Relaxed structures from a DFT study of Rh on Cd's site in CdTe (F-43m)

They can include metastable forms and reference structures, such as a clean host or a free molecule. Learned potentials proposed many of the starting structures, and made any amorphous part.

A periodic cell (Cd26RhTe27, charge +1, net moment 2 μB), relaxed in DD-RSH-CAM:
54
Lattice="9.7754 0 -9.7754 0 9.7754 -9.7754 9.7754 9.7754 0" pbc="T T T"
Te 11.294 11.317 -18.026
Te 18.037 17.963 -18.028
Te 14.663 14.678 -17.922
Cd 13.004 9.818 -16.317
Cd 16.286 13.048 -16.288
Te 11.421 8.148 -14.668
Te 8.175 11.386 -14.663
Te 14.66 11.406 -14.665
Te 11.409 14.678 -14.661
Te 17.915 14.679 -14.666
Te 14.663 17.961 -14.662
Cd 9.778 3.279 -13.029
Cd 6.515 6.553 -13.032
Cd 9.795 9.764 -13.017
Cd 16.317 9.817 -13.012
Cd 6.51 13.01 -13.037
Cd 13.039 13.048 -13.035
Te 11.411 4.892 -11.412
Te 8.152 8.141 -11.397
Te 14.675 8.15 -11.417
Te 4.883 11.384 -11.374
Te 11.414 11.405 -11.411
Te 8.142 14.624 -11.409
Te 14.66 14.679 -11.405
Te 18.021 11.327 -11.309
Te 11.291 17.965 -11.295
Cd 6.527 3.276 -9.771
Cd 13.019 3.271 -9.773
Cd 9.776 6.513 -9.774
Cd 6.532 9.765 -9.755
Cd 13.021 9.762 -9.792
Cd 9.777 13.017 -9.773
Rh 9.766 19.519 -9.783
Cd 3.252 6.522 -9.733
Te 11.398 8.14 -8.152
Te 14.669 11.381 -8.175
Te 8.139 4.891 -8.137
Te 4.878 8.151 -8.131
Te 8.137 11.405 -8.137
Te 11.413 14.621 -8.138
Cd 6.558 0.043 -6.549
Cd 9.778 3.274 -6.525
Cd 0.043 6.517 -6.516
Cd 6.499 6.527 -6.497
Cd 13.039 6.551 -6.514
Cd 9.757 9.763 -6.531
Cd 13.048 13.006 -6.507
Te 4.888 4.853 -4.887
Te 8.132 8.148 -4.879
Te 11.376 11.383 -4.886
Cd 3.281 6.526 -3.272
Cd 9.74 6.518 -3.255
Cd 3.222 0.045 -3.221
Cd 6.527 6.521 -0.034

A periodic cell (Cd26RhTe27, net moment 3 μB), relaxed in DD-RSH-CAM:
54
Lattice="9.7754 0 -9.7754 0 9.7754 -9.7754 9.7754 9.7754 0" pbc="T T T"
Cd 13.006 13.008 -19.547
Te 11.315 11.314 -18.014
Te 17.967 17.973 -17.968
Te 14.65 14.652 -17.934
Cd 9.769 6.543 -16.292
Cd 13.008 9.806 -16.319
Cd 9.783 13.008 -16.321
Cd 16.286 13.054 -16.284
Te 11.411 8.15 -14.663
Te 8.154 11.4 -14.656
Te 14.66 11.398 -14.665
Te 11.393 14.652 -14.676
Te 17.93 14.656 -14.651
Te 14.663 17.925 -14.663
Cd 9.771 3.237 -13.006
Cd 6.52 6.528 -13.029
Cd 9.787 9.781 -13.022
Cd 16.315 9.806 -13.01
Cd 6.53 13.047 -13.024
Cd 13.042 13.054 -13.04
Te 11.407 4.881 -11.409
Te 8.152 8.141 -11.398
Te 14.663 8.148 -11.41
Te 4.898 11.4 -11.399
Te 11.408 11.416 -11.405
Te 8.151 14.675 -11.401
Te 14.674 14.655 -11.394
Te 11.36 17.973 -11.355
Te 18.002 11.322 -11.32
Cd 6.541 3.237 -9.775
Cd 3.26 6.542 -9.777
Cd 9.776 6.507 -9.773
Cd 16.295 6.541 -9.766
Cd 6.528 9.781 -9.764
Cd 13.026 9.778 -9.781
Cd 9.778 13.05 -9.772
Rh 9.768 19.489 -9.782
Te 14.654 11.399 -8.151
Te 8.142 4.88 -8.141
Te 4.89 8.149 -8.138
Te 11.399 8.139 -8.15
Te 8.146 11.416 -8.142
Te 11.402 14.675 -8.146
Cd 6.527 0.021 -6.523
Cd 6.513 6.522 -6.506
Cd 13.034 6.524 -6.517
Cd 9.768 9.778 -6.523
Cd 13.025 13.045 -6.522
Te 4.888 4.873 -4.887
Te 8.141 8.148 -4.884
Te 11.397 11.399 -4.893
Cd 3.266 6.522 -3.264
Cd 9.788 6.541 -3.254
Cd 3.252 0.021 -3.247

A periodic cell (Cd26RhTe27, charge -1, net moment 2 μB), relaxed in DD-RSH-CAM:
54
Lattice="9.7754 0 -9.7754 0 9.7754 -9.7754 9.7754 9.7754 0" pbc="T T T"
Cd 13.015 12.989 -19.481
Cd 16.358 16.362 -19.509
Te 18.043 18.047 -18.048
Te 11.439 11.306 -17.883
Te 14.672 14.689 -17.94
Cd 19.508 16.369 -16.356
Cd 9.844 12.991 -16.304
Cd 16.299 13.084 -16.292
Cd 13.047 16.31 -16.282
Cd 16.356 19.512 -16.348
Te 11.415 8.11 -14.652
Te 8.152 11.392 -14.666
Te 14.663 11.444 -14.662
Te 11.39 14.691 -14.653
Te 17.943 14.689 -14.667
Te 14.665 17.951 -14.661
Cd 6.509 6.53 -13.038
Cd 9.791 9.772 -13.042
Cd 6.526 13.023 -13.021
Cd 19.484 12.981 -13.01
Cd 13.035 13.084 -13.025
Cd 9.816 16.363 -12.972
Cd 12.972 19.511 -12.977
Te 11.386 4.819 -11.388
Te 8.152 8.141 -11.396
Te 14.651 8.109 -11.415
Te 17.893 11.287 -11.436
Te 4.875 11.391 -11.402
Te 11.413 11.403 -11.407
Te 8.146 14.664 -11.406
Te 14.659 14.688 -11.379
Te 11.277 18.046 -11.285
Rh 9.781 0.211 -9.771
Cd 9.777 6.494 -9.773
Cd 6.5 9.774 -9.765
Cd 13.053 9.773 -9.783
Cd 9.775 13.044 -9.774
Cd 16.32 12.978 -9.842
Cd 12.964 16.366 -9.817
Te 8.163 4.819 -8.163
Te 11.399 8.14 -8.153
Te 4.893 8.112 -8.139
Te 8.136 11.403 -8.143
Te 14.671 11.393 -8.147
Te 11.401 14.667 -8.146
Cd 6.535 6.47 -6.544
Cd 3.301 9.771 -6.472
Cd 9.763 9.772 -6.505
Cd 13.025 13.03 -6.526
Te 4.888 4.86 -4.888
Te 8.133 8.108 -4.905
Te 11.399 11.393 -4.885
Cd 6.474 9.766 -3.302
Cd 3.236 6.468 -3.234

A periodic cell (Cd26RhTe27, charge -2, net moment 1 μB), relaxed in DD-RSH-CAM with forces of up to 0.13 eV/Å left:
54
Lattice="9.7754 0 -9.7754 0 9.7754 -9.7754 9.7754 9.7754 0" pbc="T T T"
Cd 12.965 12.991 -19.46
Cd 16.371 16.35 -19.479
Te 18.094 18.028 -18.091
Te 11.293 11.285 -18.032
Te 14.664 14.674 -17.941
Cd 12.979 9.871 -16.358
Cd 9.875 12.998 -16.366
Cd 19.487 16.35 -16.368
Cd 16.41 19.479 -16.403
Cd 16.277 13.062 -16.28
Cd 13.066 16.318 -16.282
Te 11.408 8.14 -14.696
Te 8.151 11.413 -14.704
Te 14.665 11.385 -14.677
Te 11.411 14.673 -14.683
Te 17.932 14.68 -14.67
Te 14.672 17.985 -14.674
Cd 9.787 9.794 -13.076
Cd 13.061 13.059 -13.062
Cd 16.284 16.324 -13.061
Cd 13.032 6.556 -13.024
Cd 16.352 9.868 -12.993
Cd 19.468 13.004 -12.976
Cd 9.86 16.336 -12.984
Cd 12.938 19.472 -12.936
Te 11.415 4.873 -11.414
Te 14.7 8.143 -11.406
Te 8.155 8.162 -11.411
Te 4.854 11.409 -11.411
Te 11.416 11.409 -11.417
Te 8.139 14.658 -11.425
Te 14.677 14.677 -11.414
Te 18.017 11.304 -11.319
Te 11.26 17.998 -11.262
Cd 16.364 13.004 -9.87
Cd 12.983 16.341 -9.853
Rh 9.79 0.079 -9.814
Cd 9.785 6.506 -9.781
Cd 6.491 9.796 -9.778
Cd 13.077 9.794 -9.785
Cd 9.784 13.07 -9.78
Te 8.15 4.875 -8.151
Te 4.866 8.144 -8.158
Te 11.412 8.16 -8.155
Te 14.707 11.41 -8.153
Te 8.149 11.41 -8.147
Te 11.429 14.655 -8.135
Cd 3.281 3.247 -6.51
Cd 6.54 6.559 -6.537
Cd 9.783 9.795 -6.488
Te 4.898 4.905 -4.893
Te 8.16 8.142 -4.867
Te 11.414 11.412 -4.856
Cd 6.515 3.247 -3.268

A periodic cell (Cd26RhTe27, charge -3), relaxed in DD-RSH-CAM:
54
Lattice="9.7754 0 -9.7754 0 9.7754 -9.7754 9.7754 9.7754 0" pbc="T T T"
Cd 12.932 12.941 -19.44
Cd 16.365 16.386 -19.42
Te 11.186 11.191 -18.172
Te 18.059 18.099 -18.064
Te 14.649 14.641 -17.955
Cd 12.929 9.945 -16.411
Cd 9.912 12.931 -16.42
Cd 19.422 16.389 -16.369
Cd 16.356 19.479 -16.359
Cd 16.264 13.061 -16.262
Cd 13.035 16.262 -16.299
Te 11.4 8.164 -14.716
Te 8.138 11.43 -14.697
Te 14.662 11.365 -14.671
Te 11.379 14.639 -14.693
Te 17.953 14.645 -14.652
Te 14.681 17.888 -14.682
Cd 9.778 9.799 -13.083
Cd 13.066 13.061 -13.074
Cd 13.022 6.591 -13.022
Cd 16.306 16.268 -13.034
Cd 9.916 16.384 -12.972
Cd 13.011 19.471 -13.004
Cd 16.402 9.944 -12.933
Cd 19.444 12.945 -12.931
Te 11.423 4.868 -11.423
Te 8.157 8.153 -11.404
Te 14.711 8.166 -11.4
Te 4.877 11.429 -11.431
Te 11.407 11.417 -11.412
Te 14.689 14.639 -11.391
Te 8.158 14.731 -11.404
Te 11.307 18.09 -11.301
Te 18.152 11.205 -11.194
Cd 16.411 12.94 -9.9
Cd 12.982 16.382 -9.911
Cd 9.781 6.474 -9.778
Cd 6.481 9.802 -9.78
Cd 13.078 9.799 -9.777
Cd 9.78 13.098 -9.778
Rh 9.79 19.45 -9.804
Te 4.854 8.161 -8.159
Te 11.403 8.15 -8.155
Te 11.406 14.73 -8.159
Te 8.14 4.86 -8.14
Te 8.151 11.417 -8.148
Te 14.687 11.431 -8.138
Cd 3.249 3.307 -6.537
Cd 6.548 6.585 -6.54
Cd 9.785 9.8 -6.475
Te 4.897 4.931 -4.892
Te 11.432 11.428 -4.871
Te 8.159 8.164 -4.847
Cd 6.549 3.303 -3.247

A periodic cell (Cd26RhTe27, charge +1), relaxed in DD-RSH-CAM:
54
Lattice="9.7754 0 -9.7754 0 9.7754 -9.7754 9.7754 9.7754 0" pbc="T T T"
Te 18.162 18.208 -18.161
Te 14.692 14.711 -17.954
Te 11.445 11.105 -17.868
Cd 9.812 6.633 -16.346
Cd 9.83 12.971 -16.279
Cd 16.322 13.091 -16.317
Cd 13.043 16.305 -16.285
Te 14.665 11.497 -14.66
Te 17.957 14.709 -14.687
Te 14.665 17.964 -14.662
Te 11.43 8.114 -14.602
Te 8.175 11.389 -14.629
Te 11.379 14.713 -14.63
Cd 6.513 6.527 -13.036
Cd 9.792 9.758 -12.992
Cd 6.533 13.051 -13.013
Cd 13.013 13.091 -12.998
Te 17.873 11.081 -11.463
Te 11.365 4.758 -11.367
Te 8.157 8.111 -11.392
Te 14.6 8.105 -11.43
Te 4.915 11.387 -11.372
Te 11.402 11.417 -11.4
Te 8.16 14.691 -11.394
Te 14.642 14.708 -11.363
Te 11.163 18.207 -11.166
Rh 9.772 0.313 -9.779
Cd 9.775 6.476 -9.774
Cd 16.354 6.632 -9.807
Cd 6.555 9.758 -9.757
Cd 12.995 9.754 -9.792
Cd 9.774 13.047 -9.776
Cd 16.303 12.952 -9.824
Cd 3.2 6.632 -9.736
Cd 3.258 12.964 -9.718
Te 8.184 4.758 -8.182
Te 11.393 8.108 -8.157
Te 8.148 11.418 -8.15
Te 14.632 11.383 -8.177
Te 11.389 14.688 -8.159
Te 4.943 8.116 -8.119
Cd 6.55 6.4 -6.559
Cd 9.759 9.756 -6.557
Cd 6.55 0.082 -6.544
Cd 13.02 13.051 -6.535
Cd 3.388 9.692 -6.382
Te 8.12 8.105 -4.954
Te 4.886 4.842 -4.888
Te 11.375 11.385 -4.923
Cd 6.378 9.669 -3.4
Cd 9.728 12.959 -3.259
Cd 3.229 0.081 -3.228
Cd 3.218 6.399 -3.221
Cd 9.746 6.633 -3.202

A periodic cell (Cd26RhTe27, net moment 3 μB), relaxed in HSE06:
54
Lattice="9.7754 0 -9.7754 0 9.7754 -9.7754 9.7754 9.7754 0" pbc="T T T"
Cd 13.022 13.014 -19.535
Te 11.316 11.324 -18.01
Te 18 18.016 -17.999
Te 14.675 14.665 -17.933
Cd 9.774 6.555 -16.319
Cd 13.011 9.781 -16.312
Cd 9.784 13.013 -16.301
Cd 16.291 13.033 -16.29
Cd 13.038 16.28 -16.286
Cd 16.316 19.544 -16.313
Te 11.402 8.145 -14.659
Te 8.142 11.397 -14.662
Te 14.662 11.392 -14.663
Te 11.393 14.661 -14.652
Te 17.932 14.664 -14.677
Te 14.664 17.921 -14.666
Cd 13.025 6.515 -13.021
Cd 9.767 9.778 -13.024
Cd 16.312 9.78 -13.012
Cd 13.032 13.029 -13.033
Cd 19.54 13.016 -13.023
Cd 16.287 16.281 -13.038
Cd 13.016 19.544 -13.016
Te 11.401 4.867 -11.401
Te 8.142 8.127 -11.405
Te 14.66 8.145 -11.402
Te 4.884 11.396 -11.406
Te 11.397 11.4 -11.399
Te 8.141 14.663 -11.41
Te 14.649 14.661 -11.396
Te 18.005 11.329 -11.321
Te 11.332 18.013 -11.332
Cd 9.774 6.508 -9.773
Cd 3.231 6.552 -9.779
Cd 16.323 6.556 -9.769
Cd 6.523 9.78 -9.781
Cd 13.025 9.778 -9.767
Cd 16.301 13.013 -9.784
Cd 9.774 13.052 -9.775
Te 8.148 11.402 -8.151
Te 8.145 4.867 -8.148
Te 4.887 8.146 -8.15
Te 11.403 8.127 -8.144
Te 14.661 11.395 -8.145
Te 11.408 14.662 -8.144
Cd 3.265 3.262 -6.509
Cd 6.523 6.517 -6.525
Cd 9.78 9.78 -6.524
Te 4.886 4.893 -4.887
Te 8.145 8.145 -4.892
Te 11.405 11.396 -4.888
Cd 6.508 3.263 -3.262
Cd 9.778 6.552 -3.232
Rh 9.775 9.776 -0.007

A periodic cell (Cd26RhTe27, net moment 3 μB), relaxed in DD-RSH-CAM:
54
Lattice="9.7754 0 -9.7754 0 9.7754 -9.7754 9.7754 9.7754 0" pbc="T T T"
Cd 13.024 13.018 -19.535
Te 11.33 11.335 -17.995
Te 17.991 18.003 -17.99
Te 14.674 14.664 -17.931
Cd 9.773 6.551 -16.316
Cd 13.014 9.784 -16.308
Cd 9.785 13.016 -16.3
Cd 16.291 13.034 -16.29
Cd 13.037 16.283 -16.287
Cd 16.313 19.543 -16.311
Te 11.404 8.144 -14.66
Te 8.143 11.396 -14.663
Te 14.661 11.394 -14.664
Te 11.395 14.661 -14.653
Te 17.93 14.664 -14.676
Te 14.664 17.92 -14.666
Cd 13.026 6.515 -13.023
Cd 9.769 9.777 -13.026
Cd 16.309 9.783 -13.015
Cd 13.033 13.031 -13.034
Cd 19.539 13.019 -13.025
Cd 16.288 16.283 -13.037
Cd 13.018 19.543 -13.018
Te 11.401 4.867 -11.402
Te 8.142 8.129 -11.406
Te 14.661 8.145 -11.404
Te 4.882 11.396 -11.405
Te 11.399 11.399 -11.401
Te 8.141 14.663 -11.409
Te 14.651 14.661 -11.397
Te 17.991 11.34 -11.335
Te 11.34 18 -11.34
Cd 3.235 6.548 -9.78
Cd 9.774 6.508 -9.773
Cd 16.319 6.552 -9.768
Cd 6.521 9.779 -9.779
Cd 13.027 9.777 -9.768
Cd 9.774 13.048 -9.774
Cd 16.3 13.017 -9.785
Te 8.144 4.867 -8.147
Te 4.885 8.145 -8.148
Te 11.403 8.129 -8.144
Te 8.146 11.401 -8.149
Te 14.663 11.395 -8.145
Te 11.407 14.663 -8.144
Cd 3.263 3.261 -6.511
Cd 6.521 6.517 -6.524
Cd 9.779 9.779 -6.522
Te 4.885 4.891 -4.888
Te 8.144 8.145 -4.89
Te 11.404 11.396 -4.887
Cd 6.509 3.261 -3.261
Cd 9.78 6.549 -3.235
Rh 9.775 9.778 -0.006

A periodic cell (Cd26RhTe27, net moment 3 μB), relaxed in r2SCAN+rVV10:
54
Lattice="9.7754 0 -9.7754 0 9.7754 -9.7754 9.7754 9.7754 0" pbc="T T T"
Cd 13.007 13.012 -19.53
Te 11.29 11.289 -18.036
Te 18.004 18.002 -18.005
Te 14.665 14.651 -17.931
Cd 9.769 6.557 -16.313
Cd 13.001 9.807 -16.324
Cd 9.793 13.01 -16.318
Cd 16.29 13.037 -16.288
Cd 13.035 16.286 -16.288
Te 11.404 8.146 -14.667
Te 8.147 11.397 -14.66
Te 14.659 11.393 -14.664
Te 11.393 14.65 -14.661
Te 17.93 14.652 -14.667
Te 14.663 17.92 -14.666
Cd 13.032 6.528 -13.027
Cd 9.773 9.779 -13.027
Cd 16.323 9.808 -13.002
Cd 13.035 13.036 -13.035
Cd 19.536 13.015 -13.007
Cd 16.29 16.287 -13.035
Te 11.405 4.873 -11.405
Te 8.14 8.127 -11.407
Te 14.666 8.147 -11.404
Te 4.888 11.398 -11.402
Te 11.399 11.397 -11.403
Te 8.146 14.668 -11.403
Te 14.658 14.65 -11.396
Te 18.027 11.3 -11.297
Te 11.326 18.002 -11.327
Cd 9.775 6.516 -9.774
Cd 3.237 6.555 -9.782
Cd 16.316 6.557 -9.764
Cd 6.521 9.781 -9.777
Cd 13.028 9.78 -9.771
Cd 16.317 13.013 -9.787
Cd 9.773 13.05 -9.775
Rh 9.771 19.509 -9.784
Te 11.399 14.665 -8.151
Te 8.143 4.872 -8.144
Te 4.882 8.146 -8.146
Te 11.403 8.128 -8.144
Te 8.145 11.397 -8.149
Te 14.658 11.396 -8.148
Cd 6.541 0.006 -6.537
Cd 3.259 3.272 -6.514
Cd 6.52 6.529 -6.519
Cd 9.775 9.78 -6.521
Te 4.887 4.884 -4.887
Te 8.143 8.146 -4.883
Te 11.398 11.396 -4.89
Cd 6.517 3.272 -3.256
Cd 3.241 0.007 -3.24
Cd 9.786 6.556 -3.236
